Compound, Space group, System, Method, Remark, Result, lab value
Ag₂I₄Te, No. 87, "(100) slab, 12.0 Å thick film", PBEsol, -, E_vac − E_CBM 5.05 eV, -
Ge₆Mo₂W, No. 69, -, LDA, doubtful: it includes the strain energy of another functional's geometry, formation energy per atom -0.16 eV atom⁻¹, -
AuSr₂Zn₃, No. 69, "neutral Zn vacancy (V_Zn) (site 2 of 2), supercell of 36 atoms", PBEsol, -, average DOS within approximately ±0.4 eV of the Fermi level 0.613 states/eV per atom, -
Al₂Cu₂NiPtTa₂, No. 115, -, HSEsol, -, calculated VBM–CBM gap 0.00 eV, -
CuKSe, No. 194, -, r2SCAN+rVV10, -, V/N 23.5 Å^3/atom, volume = 24.06 Å³/atom (diffraction)
chalcopyrite CuInSe₂, No. 122, "Te-on-In substitution (Te_In), 1 out of 8", r2SCAN, -, unit-cell parameter a 5.826 Å; c 11.71 Å; avg. dopant–NN distance (4 neighbors) 2.880 Å; volume change per atom 1.107 %, -
Bi₅S₈, No. 216, "neutral S vacancy (V_S) (4-fold site), bismuth-rich, 26 atoms/cell", SevenNet-l3i5 (machine-learned potential), -, formation energy E_f -0.34 eV, -
La8Al2Sb2SeS3, C2/m, -, HSE12s, -, calculated VBM–CBM gap 0.00 eV, -
Al₈CuRu₃, No. 71, -, r2SCAN+SOC, doubtful: it includes the strain energy of another functional's geometry, formation energy per atom -0.57 eV atom⁻¹, -
Al₂AsGa₂Sb₃, No. 156, "neutral Ga-on-Al antisite defect (Ga_Al) (site 2 of 2), 32-atom supercell, referenced to the pure elements", optPBE-vdW, doubtful: it includes the strain energy of another functional's geometry, formation energy E_f 0.15 eV, -
B₂BaBe₂F₂O₆Zn, No. 147, "neutral Zn-on-Be antisite defect (Zn_Be), 42-atom supercell, referenced to the pure elements", optPBE-vdW, doubtful: it includes the strain energy of another functional's geometry, formation energy E_f 4.13 eV, -
GaMn₂Zn, No. 225, "(110) slab, 8.3 Å thick film", HSE06, doubtful: it includes the strain energy of another functional's geometry, E_surf 0.93 J/m2, -